Computed values

r2SCAN predicts that TiTe3 (space group P21/m) (remark: doubtful: it includes the strain energy of another functional's geometry) has an energy of formation of -0.56 eV/atom.
MS-B86bl predicts that SrYPb4 (space group I-4m2) has a volume of 33.7 Å³/atom.
TPSS gives K3PS3 (space group R3m) (remark: doubtful) a mean electron mass of 1.12 m_e.
PBEsol predicts that CrPb2 (space group P6422) has a density of 10.52 g/cm³, a mean distance to the nearest neighbour of 3.159 Å, a lattice constant a of 5.542 Å, a lattice constant c of 8.305 Å and a mean distance from the Pb site to its 10 nearest neighbours of 3.201 Å.
AFQMC gives BaBi2Se4 (space group R-3m) a cohesive energy of 3.408 eV/atom.
r2SCAN predicts that Al4TiSnO10 (space group Amm2) has a mean electron mass of 4.34 m_e.
rVV10 gives MoSbBi (space group I4/mmm) a calculated band gap of 0.00 eV.
PET-OMAD-S (machine-learned potential) gives AgGaGeO4 (space group I-4) (remark: without LO-TO splitting) a top optical phonon of 800 cm-1.
MS-PBEl gives Pt4AgTi5 (space group Pmmm) a density of states within about 0.4 eV of the Fermi level of 0.992 states/eV per atom.
PBEsol predicts that ramsdellite TiO2 (space group Pnma) (+2.4% (100) biaxial strain, out-of-plane dimension fixed) has a lowest optical phonon at the zone centre (negative if imaginary) of 37.91 cm⁻¹, a mean electronic relative permittivity of 6.262 and a long-wavelength refractive index (mean over directions) of 2.502. In experiments on unstrained TiO2 (P42/mnm), the electronic permittivity is 6.34 (average over crystal directions). In experiments on unstrained TiO2 (anatase, I41/amd), the refractive index is 2.55 (powder).
LMBJ gives BaGaInS4 (space group P4/nbm) (same cell size and shape as SrGaInS4) a calculated smallest direct gap of 3.712 eV.
MGGAC predicts that NaZnAsO4 (space group I-4) has a calculated band gap of 4.00 eV.
PET-MAD-S 1.6 (machine-learned potential) gives CuIn3P2Te2 (space group P-4m2) an energy of formation of -0.36 eV/atom.
PBEsol predicts that Ru3CuAl4 (space group P4/mmm) has a density of states within about 0.2 eV of the Fermi level of 0.356 states/eV per atom, a shear modulus (Hill average) of 105.3 GPa, a Young's modulus (Hill average) of 267.7 GPa, an elastic constant C11 of 353.1 GPa, an elastic constant C12 of 91.57 GPa and an elastic constant C13 of 141.7 GPa.
r2SCAN gives Sr2CaMg3 (space group P4/mmm) a resistivity from phonons at 300 K (in the basal plane) of 16.11 μΩ cm, a resistivity from phonons at 300 K (along c) of 17.39 μΩ cm, an electron-phonon coupling constant λ of 0.317 and an electrons' mean free path at 300 K of 8.999 nm.
LAK predicts that MgYAu2 (space group Fm-3m) has a density of states within about 0.2 eV of the Fermi level of 0.498 states/eV per atom and a mean Fermi velocity of 7.842 10⁵ m/s.
PET-OMAD-S (machine-learned potential) gives AlGa3AsSb3 (space group Pmm2) a lowest optical phonon at the zone centre (negative if imaginary) of 50.19 cm⁻¹.
r2SCAN predicts that Rb2NbSeCl5 (space group I4mm) has a lowest optical phonon at the zone centre (negative if imaginary) of 13.97 cm⁻¹, a mean electronic relative permittivity of 3.359 and a long-wavelength refractive index (mean over directions) of 1.833.
r2SCAN gives ZnCdGe2P3As (space group P1) a volume of 21.8 Å³/atom.
PBEsol predicts that WMoRuNi (space group Pmm2) has a lowest optical phonon at the zone centre (negative if imaginary) of 76.87 cm⁻¹, an electron-phonon coupling constant λ of 0.821 and an electrons' mean free path at 300 K of 2.971 nm.
PBEsol gives CsAgC2 (space group P4/mmm) a volume of 29.5 Å³/atom.
optB88-vdW gives ScYPt2 (space group P4/mmm) a calculated band gap of 0.00 eV.
evGW0@PBEsol predicts that In2O3 (space group Pbcn) (-1.5% uniaxial strain along [010]) has a calculated smallest direct gap of 2.003 eV. As measured, unstrained In2O3 (cubic, Ia-3) has a band gap of 2.8 eV (direct).
PBEsol predicts that ScAl2N3 (space group P-6m2) (-1.5% strain applied along the [1-100] axis) has an energy relative to the unstrained cell of 1.207 meV/atom and a uniaxial stress, positive in tension of -2.223 GPa.
PBEsol gives Zr2RuIn (space group P4/mmm) (remark: without LO-TO splitting) a top optical phonon of 209 cm-1.
r2SCAN predicts that Hf2InC MAX phase (space group P63/mmc) (under an applied pressure of 4 GPa) has a volume of 17.1 Å³/atom.
HSE06 predicts that SrCu5 (space group F-43m) has a lowest optical phonon at the zone centre (negative if imaginary) of 57.56 cm⁻¹.
PBEsol gives KN3 (space group P4/mmm) a mean electron mass of 0.69 m_e.
HSE06 predicts that Y2AgGe (space group Amm2) has a calculated band gap of 0.00 eV.
PBEsol+SOC predicts that YGa4AlP6 (space group P3m1) has a calculated band gap of 1.02 eV.
r2SCAN predicts that TaTi5C3 (space group P31m) has a volume of 13.3 Å³/atom.
BEEF-vdW gives NaMnSe2 (space group I-4m2) a net moment of 1.00 μB/atom.